| Crystal | Symmetry | System | Functional | Result | observed |
|---|---|---|---|---|---|
| molybdenite (moly disulfide) | P6₃/mmc | tungsten replacing molybdenum, +1.5% biaxial strain in the (0001) plane, 1/8 doping | PBE+D3(BJ) | lattice constant a 3.195 Å; lattice constant c 12.01 Å; mean distance from the doped site to its 6 nearest neighbours 2.410 Å; change in volume per atom 0.060 % | - |
| ditantalum pentoxide(010) slab | Cmmm | slab thickness = 19.7 Å | PBE0@PBE | calculated smallest direct gap 4.410 eV | bulk Ta2O5 (Amm2): band gap 4.0 eV (powder, diffuse reflectance) |